First-principles data

Crystal; Symmetry; System; Method; Atomic volume [Å3/atom]; experimental value
NbS8W3; Pmm2, #25; biaxially strained by +1% in the (010) plane; GFN1-xTB (tight binding); 17.2; -
ordered Cd0.8Hg0.2Se; I-4m2, #119; biaxially strained by +3% in the (100) plane; r²SCAN; 30.0; -
FeLaSi; P4/nmm, #129; P = 10 GPa; PBEsol; 17.1; -
Si4C3Ge; Amm2; +2.4% uniaxial strain along [010]; r²SCAN; 12.8; -
Ni2In3; P-3m1; +1.5% biaxial strain in the (11-20) plane; LDA; 17.2; unstrained Ni2In3 (P-3m1): volume = 17.65 Å³/atom (diffraction)
CuO4Zn3; P3m1, #156; -; PBEsol; 11.7; -
half-Heusler HfNiSi; -; -; PBE; 16.2; -
BaNiS2; P4/nmm; +2% uniaxial strain along [110]; PBEsol; 20.9; unstrained BaNiS2 (P4/nmm): volume = 21.82 Å³/atom (diffraction)
HfGeSi4N8; R3m; -2% biaxial strain in the (10-10) plane; GFN1-xTB (tight binding); 9.4; -
TiWGa6; C2/m; -; PBE; 15.6; -
ordered Si0.5Sn0.5; P3m1, #156; P = 4 GPa; PET-MAD-S 1.6 (machine-learned potential); 25.6; -
ScSn2BiO6; P4/mmm; -; PBEsol; 14.0; -
periclase (MgO); -; -3% axial strain in the [111] direction; PBE; 9.4; unstrained MgO (Fm-3m): volume = 9.35 Å³/atom (300 K, diffraction)
cubic perovskite AlO3Y; -; -; PBEsol; 9.9; AlO3Y (P63/mmc): volume = 12.34 Å³/atom (diffraction)
delta-CMo; -; P = 10 GPa; r²SCAN; 10.1; -
trigonal Te; -; -; PET-MAD-S 1.6+D3(BJ) (machine-learned potential); 34.9; volume = 33.77 Å³/atom (diffraction)